## NaNbS2 in P63/mmc
HSE06+D3 results
calculated direct gap E_g^dir: 2.03 eV
crystallographic density D_x: 4.47 g/cm³
energy relative to competing phases: -111 meV/atom

## ZnPdF6 in R-3, compare: mixture
RPBE results
volume V from the Hammer–Hansen–Nørskov functional (RPBE): 14.07 A^3/atom
ΔE_f (RPBE): -1.587 eV atom⁻¹
experiment: volume = 12.10 Å³/atom (diffraction)

## V2FeP3 in R-3c
r²SCAN results
atomic volume: 13.7 A^3/atom

## potassium triborate in P2_12_12_1
r2SCAN+rVV10 results
crystallographic density D_x: 2.49 g/cm³
cohesive energy: 6.37 eV atom⁻¹

## RbGdSe2 in R-3m
r²SCAN results
crystallographic density D_x: 5.30 g/cm³
energy relative to competing phases: -190 meV/atom
cohesive energy: 4.46 eV atom⁻¹

## tin dioxide in I4/m
DD-r2SCANH with spin-orbit coupling results
excess of the smallest direct bandgap over the fundamental bandgap at the DD-r2SCANH level: 0.17 eV

## Mg2MnWO6 in P-1
r2SCAN+U results
maximum on-site magnetic moment: 4.12 μ_B
J_s: 0.00 T
FM stabilisation energy against the most favourable competing order: -2 meV per magnetic atom

## Ca2ZnH6 in Fm-3m, gap: HSE06, wavelength: 589, thickness: 500
r2SCAN with independent particles and HSE06's gap, at long wavelengths results
index of refraction n(λ → ∞) at the independent-particle level: 2.31
long-wavelength birefringence in the independent-particle approximation: 0.000